C14H18Cl4MoN2 (C2/m): theory against experiment

Volume. Calculations give 10.49 Å³/atom with r²SCAN+rVV10. Experiment gives 11.22 Å³/atom (293 K, diffraction).